RbRh2P2 in I4/mmm was studied in r2SCAN, where its width of the hyperbolic energy window equals 0.34 eV, its C* equals 10, its perceptual lightness L* equals 65, its redness (a*) equals 0.00, its b* color value (+ yellow, − blue) equals -10 and its minimum ħω_p over polarizations equals 0.96 eV.

In experiments on KLiTe (P4/nmm), the volume is 30.12 Å³/atom (diffraction). tetragonal KLiTe in P4/nmm, no. 129 was studied in r²SCAN+rVV10, where its V/N equals 29.5 Å^3/atom.

hexagonal NaBaPtH3 in P6_3/mmc, no. 194 was studied in r2SCAN, where its V/N equals 16.4 Å^3/atom.

hexagonal lanthanum(III) bromide in P6_3/m, no. 176 was studied in r²SCAN+rVV10 (remark: without LO-TO splitting), where its highest Γ-point phonon frequency equals 161 cm-1.